Tl2CdSnTe4 (I-42m), +1.5% uniaxial strain along [110] by MACE-MPA-0 (machine-learned potential) → strain energy 0.536 meV per atom, tension-positive uniaxial stress 0.323 GPa
TaSiC2 (#186), at 6 GPa by PBEsol → electronic DOS g(E_F) 0.361 states/eV per atom
Cd2HgS3 (#156), +2% biaxial strain in the (0001) plane by PET-OMAD-S (machine-learned potential) → volume 25.4 Å3/atom
anatase TiO2 (#141), +3% shear strain between [110] and [001] by GW (G0W0 from PBE) → calculated smallest valence-to-conduction band gap at the same k-point 3.946 eV [observed: unstrained TiO2 (anatase, I41/amd): smallest direct gap = 3.98 eV (experiment quoted from earlier work)]
Ti2CO2 (#119), +3% uniaxial strain along [100] by PBE → volume 13.6 Å3/atom
PtNi2Sn (#225) by PBEsol → heat of formation -0.25 eV per atom
Ta2CN (P3m1), -3% biaxial strain in the (0001) plane by rev-vdW-DF2 → DOS near E_F (about ±0.2 eV) 0.533 states/eV per atom, mean Fermi velocity ⟨v_F⟩ 3.851 10⁵ m/s
bcc Si by rev-vdW-DF2 → density 3.116 g cm⁻³, mean distance to the closest neighbouring atom 2.689 Å, unit cell dimension a 3.105 Å, closest interatomic contact involving silicon 2.689 Å [observed: Si (Fd-3m): density = 2.33 g/cm³ (bulk)]
HfZrSe4, free-standing 2D crystal, +1% biaxial strain in its plane by HSE06@PBE → calculated VBM–CBM gap 1.46 eV
D023 ZrAl3 (#139) by MACE-MPA-0 (machine-learned potential) → volume 17.2 Å3/atom [observed: volume = 17.34 Å³/atom (diffraction)]
WMoO6 (#4), -2% biaxial strain in the (001) plane by PBEsol → volume 13.6 Å3/atom
Mg4SeTe3 (#25) by r2SCAN+D3(BJ) → elastic Debye temperature θ_D 209.9 K
Ta2VC3 (#139) by r²SCAN → unit cell dimension a 3.098 Å, lattice parameter c 13.22 Å, density 11.74 g cm⁻³, mean distance to the closest neighbouring atom 2.147 Å, minimum first-shell coordination distance d_min of C 2.112 Å, distance from carbon to the furthest atom in its first coordination sphere 2.317 Å
RuIr3O8 (#148) by PBE → volume 9.9 Å3/atom
GaAg (#221) by LDA → DOS near E_F (about ±0.2 eV) 0.353 states/eV per atom, mean Fermi velocity ⟨v_F⟩ 11.40 10⁵ m/s, elastic modulus C11 85.48 GPa, elastic modulus C12 104.7 GPa, elastic modulus C44 2.16 GPa
TeMoSe6 (#123) by PET-MAD-S 1.6 (machine-learned potential) → volume 34.3 Å3/atom
Al3B5N8 (P3m1) by PBE+D3(BJ) → volume 10.1 Å3/atom
Pb3Cd2S4Se (#160) by PBEsol → calculated VBM–CBM gap 0.64 eV
Sc3InN4 (#123), +2% uniaxial strain along [100] by PET-MAD-S 1.6 (machine-learned potential) → strain energy 4.923 meV per atom, tension-positive uniaxial stress 6.676 GPa
Zn4S2SeTe (#156), P3m1 order with 10% unlike pairs by Stillinger-Weber (force field) → volume 22.9 Å3/atom
Pd3Nb2S8 (#55) by r2SCANh → calculated VBM–CBM gap 1.40 eV
B4 MgSe, +3.6% shear strain between [0001] and [11-20] by GLLB-SC → calculated smallest valence-to-conduction band gap at the same k-point 4.923 eV [observed: unstrained MgSe (zinc blende, F-43m): band gap = 4.05 eV (300 K)]
Pb2BiTaO6 (#25) by r2SCAN+rVV10 → electron band mass 0.55 m_0
cubic Rb2SnBr6 by MACE-MPA-0 (machine-learned potential) → volume 37.4 Å3/atom